First-principles data

compound & space group & system & functional & remark & result & lab value \\
\hline
La$_4$AsTe$_3$ & No. 65 & - & r²SCAN+rVV10 & - & bulk modulus B$_0$ 62 GPa & - \\
Pt8Sb & I4/mmm & (301) surface & DFT-r2SCAN & on (301), next to Pt & r2SCAN activation energy for dissociation of adsorbed H$_2$O 0.86 eV; E$_a$(H$_2$O(g) dissociative adsorption, r2SCAN) 0.47 eV; E$_{ads}$(dissociated H$_2$O, adjacent fragments, r2SCAN) 0.30 eV; r2SCAN transition-state energy for H$_2$O dissociation 0.469 eV & - \\
AgCu$_4$Sr & No. 65 & - & DFT-r2SCAN & - & elastic shear modulus 33 GPa; elastic modulus 87 GPa & - \\
Y3MoO6 & R-3 & - & DFT-r2SCAN & - & magnetization M 0.00 μ_B/atom & - \\
Mg2HgS3 & Fdd2 & - & r²SCAN+rVV10 & - & elastic shear modulus 18 GPa; elastic modulus 49 GPa & - \\
Ga$_2$MgSiN$_4$ & No. 121 & - & DFT-r2SCAN & - & cell volume per atom 10.9 Å^3/atom & - \\
antiperovskite TlTi$_3$N(1 0 0) surface & - & - & PET-MAD & - & MLIP molecular adsorption energy of H$_2$O (MLIP-relaxed structures) -0.75 eV & - \\
Na2ZnPtO4 & P2/c & - & a calculation of effective masses (r²SCAN on HSE06's structure, without spin-orbit coupling) & - & splitting between the spin-up and spin-down conduction band minima 0.00 eV; splitting between the lowest and next conduction bands at the conduction band minimum 0.37 eV; minimum VB1–VB2 splitting over states near the VBM 0.20 eV; smallest principal effective mass of holes 2.76 mₑ; hole effective mass in the heaviest direction 5.02 mₑ; energy separation between the VBM and the opposite-spin valence band edge 0.00 eV & - \\
Cu3N & Pm-3m & - & DFT-r2SCAN & - & cell volume per atom 13.6 Å^3/atom & volume 13.87 Å³/atom (diffraction) \\
ZnNa$_2$Ge$_2$S$_6$ & No. 9 & - & DFT-r2SCAN & - & ΔH$_f$ -0.85 eV per atom & - \\
monoclinic Pt$_2$LaGe$_2$ & No. 14 & - & DFT-r2SCAN & - & density ρ 11.46 g/cm3; formation energy with respect to competing phases -70 meV atom⁻¹; cohesive energy per atom 5.65 eV per atom; total DOS at the Fermi energy 0.38 per eV per atom & - \\
AlCuGeSe$_4$ & No. 82 & - & DFT-r2SCAN & - & ΔH$_f$ -0.57 eV per atom & - \\
La2Ni2Ag & Immm & (010) surface, no spin & r²SCAN+rVV10 & - & surface energy 1.17 J m⁻² & - \\
Nb2NiSi2 & Immm & - & RPBE & −1.56 eV on another face & energy of oxygen adsorption with the revised Perdew–Burke–Ernzerhof (RPBE) functional -1.043 eV & - \\
Ga$_4$HgSb$_4$Te & No. 160 & point defect Va$_{\mathrm{Ga}}$[0], Ga-rich regime & r²SCAN+rVV10 & - & formation energy E$_f$ 1.54 eV & - \\
Ti3Cu4Al2 & Cmcm & - & DFT-r2SCAN & - & density ρ 5.92 g/cm3; formation energy with respect to competing phases 0 meV atom⁻¹; cohesive energy per atom 4.41 eV per atom; total DOS at the Fermi energy 0.51 per eV per atom & - \\